crystal  symmetry  case  theory  remark  result  measured
WSSe  -  ultrathin sheet  DFT-HSE06  doubtful: the step to a band edge, which was taken from another method's bands, may not hold here  E_vac − E_CBM 3.77 eV  -
m-Ni4B3  -  +3% biaxial strain parallel to (100)  PET-OMAD-S (machine-learned potential)  -  average volume per atom 8.6 Å³/atom  unstrained Ni4B3 (C2/c): volume = 8.52 Å³/atom (diffraction)
Fe2CoPt3Ni2  Pmm2  -  MACE-MPA-0 (machine-learned potential)  -  lowest zone-center optical phonon frequency (negative if imaginary) 89.13 cm-1  -
Fe4Ni  #69  -1.5% biaxial strain parallel to (001)  EAM (force field)  -  strain-induced change in total energy 6.031 meV atom⁻¹; direction-averaged in-plane stress σip (positive for tension) -5.656 GPa  -
Mg4Ir10CoNiB4  P4/m  -3.6% biaxial strain in the (001) plane  DFT-r2SCAN  -  magnetic moment 0.21 μB/atom  -
Hf2CTe2  #139  -  DFT-r2SCAN  -  computed energy gap 0.00 eV  -
BaSrHf2O6  Pmm2  +2% biaxial strain in the (100) plane  DFT-PBE  doubtful  effective mass of electrons 0.56 m₀  -
BeSiN2  #187  -  DFT-r2SCAN  -  density of electronic states g(E) within roughly 0.2 eV on either side of the Fermi level 0.070 states/eV per atom  -
ZrGe3O8  #21  -3% biaxial strain parallel to (100)  HSE06@PBE  -  computed lowest direct band-gap energy E_dir 4.475 eV  -
InGa3O6  R-3  R-3 order with 12% unlike pairs  PBE+D3(BJ)  doubtful: it includes the strain energy of another functional's geometry  energy relative to the ordered R3 structure 3.734 meV atom⁻¹  -
CsFeS2  Immm  -1.5% biaxial strain in the (001) plane  DFT-PBE  -  magnetic moment 0.00 μB/atom  -
Pb2TiRuO6  #25  -  DFT-PBE  -  distance from lead to the furthest atom in its first coordination sphere 3.077 angstrom  -
ordered In0.2Ga0.8As  #119  -  revPBE+D3(BJ)  -  computed lowest direct band-gap energy E_dir 0.248 eV  In0.2Ga0.8As (alloy, F-43m): band gap = 1.13 eV (film, 300 K, direct; epitaxial single crystal on (100) GaAs, n = 1e17-1e18 cm-3, electroreflectance)
Co  Im-3m  -  DFT-r2SCAN  doubtful: the cell is unstable against strain in DFT  incompressibility 212 GPa  Co (hexagonal, P63/mmc): bulk modulus = 189.8 GPa (single crystal, 298 K, adiabatic, from single-crystal elastic constants, Voigt average)
GaB3N2P2  #160  -  rev-vdW-DF2  -  mh* (harmonic average over directions) 0.408 m₀  -
ordered W0.75Mo0.25TiSi2  #6  -  DFT (LDA)  -  average volume per atom 13.9 Å³/atom  -
ordered Sr0.5Ca0.5Ni2O4  #59  -  DFT-r2SCAN  -  computed gap between occupied and unoccupied bands at the sampled k-points (may overestimate the band gap, reported as 0 below 0.1 eV) 0.00 eV  -
TlCu7O4  C2/m  -  PBE+D3(BJ)  -  effective mass of electrons 0.16 m₀  -
PtPdSi  #216  +1.5% strain applied along the [001] axis  DFT-PBE  without LO-TO splitting  maximum zone-center phonon frequency (no LO-TO splitting) 319 cm-1  -
InVS2Se2  #8  +2.25% [001] uniaxial strain, lateral dimensions fixed  PBE+D3(BJ)  -  average nearest-neighbor distance ⟨dNN⟩ 2.439 angstrom; distance from sulfur to the closest atom in its first coordination shell 2.329 angstrom; distance from sulfur to the furthest atom in its first coordination sphere 2.713 angstrom  -
Ti2P4Te  #187  lattice fixed to that of Ti2P4Se  DFT-PBE  -  average nearest-neighbor distance ⟨dNN⟩ 2.364 angstrom; avg. NN distance at the Te site (3 neighbors) 2.461 angstrom  -
ordered Hf0.5Zr0.5SSe  #1  ordered P1 structure with 67% unlike-atom pairs  DFT-r2SCAN  -  energy difference ΔE with respect to the C2 arrangement having 67% dissimilar-atom pairs 0.244 meV atom⁻¹  -
PbHgTe2  #166  -  WC  -  density of electronic states g(E) within roughly 0.2 eV on either side of the Fermi level 0.360 states/eV per atom; Fermi velocity averaged over the Fermi surface 6.500 10⁵ m/s  -
MgSiO3  #12  +0.75% strain applied along the [010] axis  SevenNet-0 (machine-learned potential)  without LO-TO splitting  maximum zone-center phonon frequency (no LO-TO splitting) 1005 cm-1  unstrained MgSiO3 (R-3): highest zone-centre phonon = 802 cm⁻¹ (powder, 293 K, Raman spectroscopy)
ordered Ta1.5Nb0.5O5  #6  at 5 gigapascals  HSE06@PBE  -  computed energy gap 3.96 eV  -
Sn2PtSSe5  -  ultrathin sheet, biaxial in-plane strain ε = +1.5%  PBE0@PBE  -  computed lowest direct band-gap energy E_dir 2.626 eV  -
ordered Hg0.25Zn0.75S  #6  at 6 gigapascals  DFT-PBEsol  without LO-TO splitting  maximum zone-center phonon frequency (no LO-TO splitting) 376 cm-1  -
C  #166  biaxially strained by +1.6% in the (0001) plane, cell otherwise fixed  rev-vdW-DF2  -  strain-induced change in total energy 16.54 meV atom⁻¹; direction-averaged in-plane stress σip (positive for tension) 17.93 GPa  -
V6SiAs  Pm-3  -1.5% uniaxial strain along [001], other dimensions held  DFT-r2SCAN  -  density of electronic states g(E) within roughly 0.2 eV on either side of the Fermi level 0.951 states/eV per atom; strain-induced change in total energy 3.275 meV atom⁻¹; longitudinal stress in uniaxial tension (+) or compression (−) -5.507 GPa  -
Ga2SeS  P-6m2  -  r2SCAN+rVV10  -  average volume per atom 23.0 Å³/atom  -
TaTi3Si3Ge  #6  +2.4% [100]/[010] shear strain  DFT-PBEsol  -  average nearest-neighbor distance ⟨dNN⟩ 2.574 angstrom; distance from tantalum to the closest atom in its first coordination shell 2.576 angstrom; distance from tantalum to the furthest atom in its first coordination sphere 2.945 angstrom  -
HfTiO4  C2/m  +2.4% biaxial strain in the (001) plane  DFT-PBEsol  -  lattice constant a 11.01 angstrom; length of lattice vector b 3.971 angstrom; length of lattice vector c 7.644 angstrom; crystal density 6.243 g/cc; average nearest-neighbor distance ⟨dNN⟩ 1.965 angstrom; distance from hafnium to the closest atom in its first coordination shell 2.035 angstrom  unstrained HfTiO4 (Pbcn): density = 7.21 g/cm³